CuNi in Fdd2, orthorhombic
functional: PBE
remark: doubtful
electronic DOS in a window of about ±0.4 eV centered on the Fermi energy: 0.987 states/eV per atom
spin polarisation of the electronic states near the Fermi level: -23.65 %

face-centered cubic cobalt, ε_[111] = +0.5%, uniaxial
functional: SevenNet-l3i5 (machine-learned potential)
atomic volume: 11.0 A^3/atom
experiment: unstrained Co (Fm-3m): volume 11.13 Å³/atom (291 K, diffraction)

ordered WGe0.5Si1.5 in Cm, monoclinic, under biaxial strain of -3.6% in the (001) plane
functional: PBE
atomic volume: 13.4 A^3/atom

CoLi6Cl8 in Fm-3m, cubic, under biaxial strain of -3.6% in the (001) plane
functional: PBE
atomic volume: 17.5 A^3/atom
experiment: unstrained CoLi6Cl8 (Fm-3m): volume 17.99 Å³/atom (diffraction)

wurtzite InN in P63mc, +1.5% biaxial strain in the (0001) plane
functional: PET-OMAD-S (machine-learned potential)
remark: without LO-TO splitting
maximum zone-center phonon frequency (no LO-TO splitting): 537 cm⁻¹
experiment: InN (F-43m): highest zone-centre phonon 457 cm⁻¹ (film, Raman scattering)

WNbCsO6 in Imma, orthorhombic, under biaxial strain of +3% in the (100) plane
functional: PET-OMat-S (machine-learned potential)
elastic strain energy: 22.50 meV atom⁻¹
average in-plane stress (σxx + σyy)/2 (tensile > 0): 7.125 GPa

alpha-quartz silica in P3221, trigonal, at 1.5 gigapascals
functional: PBEsol
remark: without LO-TO splitting
maximum zone-center phonon frequency (no LO-TO splitting): 1133 cm⁻¹
experiment: SiO2 (P3221) at ambient pressure: highest zone-centre phonon 1157 cm⁻¹ (1.5 K, infrared reflectivity fit)

Pb3Se2Te in P-3m1, trigonal
functional: r²SCAN
atomic volume: 31.2 A^3/atom

Sn2Cu3Ni3 in Pm, monoclinic, [010], [001] shear strain component = +4.5%
functional: r²SCAN
electronic DOS in a window of about ±0.2 eV centered on the Fermi energy: 0.460 states/eV per atom
elastic strain energy: 4.813 meV atom⁻¹
shear stress component: 2.617 GPa

Cu2Ni in Fm-3m, cubic
functional: PET-OMat-S (machine-learned potential)
remark: without LO-TO splitting
maximum zone-center phonon frequency (no LO-TO splitting): 264 cm⁻¹

ordered InSb0.75P0.25 in P-43m, cubic
functional: LDA
atomic volume: 31.5 A^3/atom

TiB12C2 in R-3m, rhombohedral
functional: PET-OMAD-S (machine-learned potential)
atomic volume: 7.6 A^3/atom